Computed values

Compound	Space group	Case	Method	K_0 [GPa]	experiment
GdSc2ZnN	P4/mmm	-	HISS	104	-
CoCuAs	#216	-	WC	145	-
HfZr2PdNi3Sb4	Pm	-	SevenNet-l3i5 (machine-learned potential)	96	-
Ca2YTe3	P-3m1	-	r²SCAN	47	-
Al3Sb2Se	#71	cell parameters taken from Sc3Sb2Se	PBEsol	57	-
CoCu8	I4/mmm	-	EAM (force field)	134	-
Ni2Cu7	#71	-	r²SCAN	177	-
CsAgPtF6	#149	-	r²SCAN	24	-
USb2	#62	-	MACE-MPA-0 (machine-learned potential)	74	USb2 (tetragonal anti-Cu2Sb type, P4/nmm): bulk modulus 68.7 GPa (300 K, powder X-ray diffraction in diamond anvil cell)
Hf6GaAs2	#143	-	MACE-MPA-0 (machine-learned potential)	137	-
Li2TlAsI6	R-3	-	MACE-MPA-0 (machine-learned potential)	10	-
AgLi2AsTe4	I-42m	-	PET-MAD-S 1.6 (machine-learned potential)	28	-